Computed values

Calculations on a (100)-oriented film of Pd2SrSb2 (about 14 Å thick, with Cu for the outermost Pd) with PBEsol yield a N(E) within ~0.2 eV of EF of 0.433 states/eV per atom. Calculations on a (10-10) slab of OsZrAs (P-62m, #189) (5.7 Å film) with HSE06 (remark: doubtful: it includes the strain energy of another functional's geometry) yield a specific surface energy of 2.25 J m-2. Calculations on AuPd2Ca3 (P4/mmm, #123) with PET-MAD-S 1.6 (machine-learned potential) yield a single-crystal elastic constant C44 of 24.34 GPa, a polycrystalline Poisson's ratio ν (Hill average) of 0.318, a longitudinal acoustic velocity (polycrystalline average) of 3.708 km/s, a transverse wave speed cT in a polycrystalline solid of 1.914 km/s and a Debye temperature from elastic wave velocities of 227.1 K. With r2SCAN, we obtain for the point defect Ru(In) (site 3 of 4) in In4NP2As (P1, #1) (1 in 16) a ΔE_sub of 2.20 eV. With r2SCAN+SOC, we obtain for the point defect S(Se) (5-fold site) in BiBaSe3 (P-1, #2) (1 in 18) (remark: doubtful: it includes the strain energy of another functional's geometry) a ΔE_sub of -0.07 eV. With PBEsol, we obtain for fcc lanthanum a N(E) within ~0.4 eV of EF of 1.570 states/eV per atom, a Voigt–Reuss–Hill shear modulus of 21.80 GPa, a Young's modulus E in the Hill approximation of 51.86 GPa, a single-crystal elastic constant C11 of 47.53 GPa, a single-crystal elastic constant C12 of 17.98 GPa and a single-crystal elastic constant C44 of 28.30 GPa. Experimentally, it has a C11 of 34.5 GPa (fcc, single crystal, 298 K, metastable fcc phase), a C12 of 20.4 GPa (fcc, single crystal, 298 K, metastable fcc phase) and a C44 of 18 GPa (fcc, single crystal, 298 K, metastable fcc phase). Experimentally, La (P63/mmc) has a Young's modulus of 37.9 GPa. Experimentally, La (dhcp, P63/mmc) has a shear modulus of 14.9 GPa. Calculations on the (10-10) surface of MgZn2O3 (P-3m1) (10.4 Å film) with HSE12 (remark: doubtful: it includes the strain energy of another functional's geometry) yield a specific surface energy of 2.53 J m-2. Calculations on a (110) slab of BiTaTi2 (P4/mmm, #123) (12.3 Å film) with r2SCAN yield a mean nearest-neighbour distance of 2.800 Å, a film thickness measured between the outermost atomic centers of 10.85 Å and a shortest interatomic contact of 2.665 Å. Calculations on P substituting for O in K2H2MnOF5 (P21/m) (1 in 4) with HSE06 (remark: not the ground state) yield a ΔE_sub of 5.02 eV. With HSE12, we obtain for In4AuNi (P4/mmm, #123) a N(E) within ~0.2 eV of EF of 0.282 states/eV per atom. Calculations on the (100) surface of BaSrGe3 (Cmcm) (9.7 Å film) with optB88-vdW yield an E_vac − EF of 1.87 eV. Calculations on Ga2Cs2AsPO (Cm, #8) with r2SCAN+D3(BJ) (remark: doubtful: it includes the strain energy of another functional's geometry) yield a formation energy per atom of -1.00 eV per atom. Calculations on AsSBr (P21/m, #11) with PBEsol yield a calculated electronic band gap of 1.21 eV. As measured, AsSBr (phase not stated) has a band gap of 2.5 eV (temperature dependence of conductivity). With HLE16, we obtain for the point defect Ba(K) (18-fold site) in PdK2O2 (Cmc21, #36) (1 in 12) a M_tot per cell of 1.001 μB and a maximum atom-resolved spin moment of 0.249 μB. Calculations on the neutral point defect B(i) in AgAu5 (Amm2, #38) (36-atom cell) with r2SCAN yield a N(E) within ~0.4 eV of EF of 0.269 states/eV per atom. With PBEsol, we obtain for a (0001)-oriented film of Ni2Co (about 12 Å thick ({111} on the underlying cubic axes), with Cu for the outermost Ni) a magnetic moment of 0.74 μB/atom. Calculations on Cu2ZnGeSe4 (I-4) with PET-MAD-S 1.6 (machine-learned potential) yield a formation energy per atom of -0.44 eV per atom. With PBEsol, we obtain for the (0001) surface of MgIn2As2 (P63/mmc) (8.6 Å film) a calculated electronic band gap of 0.00 eV. With r2SCAN+D3(BJ), we obtain for Mo3Ta2S10 (Cm, #8) a formation energy per atom of -1.15 eV per atom. With PBEsol, we obtain for the point defect Nd(La) in La2BaO4 (Fd-3m, #227) (1 in 8) an a-axis lattice constant of 10.37 Å, an average distance from the dopant site to its 6 nearest neighbors of 2.373 Å and an atomic volume change ΔΩ/Ω0 of -0.881 %. With HSE06, we obtain for the neutral point defect V(Cs) in InCsBr3 (R-3, #148) (30-atom cell) a calculated widest gap in the density of states around EF of 0.631 eV and a calculated electronic gap between occupied and empty levels of 0.000 eV. With r2SCAN, we obtain for a (100)-oriented film of AlInO3 (about 10 Å thick (on the ordered crystal's own axes), with S for the outermost O) an IP of 6.90 eV. With TM, we obtain for a (110) slab of Sn2Au3Mg8 (Cmmm, #65) (7.6 Å film) a N(E) within ~0.2 eV of EF of 0.483 states/eV per atom. With PBEsol, we obtain for a (001) slab of In2RhMg (Cmcm, #63) (8.4 Å film) a calculated electronic band gap of 0.00 eV. Calculations on the point defect Cr(Cu) (site 1 of 2) in enargite-type copper thiophosphate (8.33% Cr) with HSE06 yield a calculated widest gap in the density of states around EF of 1.758 eV, a calculated electronic gap between occupied and empty levels of 1.758 eV, a M_tot per cell of 5 μB and a maximum atom-resolved spin moment of 3.995 μB. Calculations on a (10-10) slab of copper diselenide (P63/mmc, #194) (9.8 Å film) with r2SCAN yield an E_vac − EF of 5.23 eV. Calculations on a (001) slab of PbCaBa (P4/nmm, #129) (8.4 Å film) with N12-SX yield an IP of 1.89 eV. With LDA, we obtain for a (001) slab of AlFe6Si5 (Immm, #71) (5.8 Å film) a N(E) within ~0.2 eV of EF of 1.016 states/eV per atom, a spin polarisation of the electronic states near the Fermi level of -21.17 % and a maximum atom-resolved spin moment of 0.738 μB. Calculations on the point defect S(O) (site 1 of 2) in InNa5O4 (Pmmn, #59) (1 in 16) with r2SCAN yield an a-axis lattice constant of 7.478 Å, a b of 7.614 Å, a unit cell dimension c of 5.511 Å, an average distance from the dopant site to its 6 nearest neighbors of 2.626 Å and an atomic volume change ΔΩ/Ω0 of 3.152 %. With PBEsol, we obtain for a (100) slab of Mn2La2O3Se2 (I4/mmm, #139) (6.0 Å film) (remark: not the ground state) a calculated electronic band gap of 0.00 eV. When bulk Mn2La2O3Se2 (I4/mmm) is measured, the optical gap is 1.56 eV (single crystal, dark exciton). Calculations on a (100) slab of Pt2IrMo3 (P2/m, #10) (9.7 Å film) with LDA (remark: doubtful: it includes the strain energy of another functional's geometry) yield a specific surface energy of 3.02 J m-2. With CHGNet 0.3.0 (machine-learned potential), we obtain for the (100) surface of PrMnGe (P4/nmm) (4.0 Å film) a specific surface energy of 0.90 J m-2.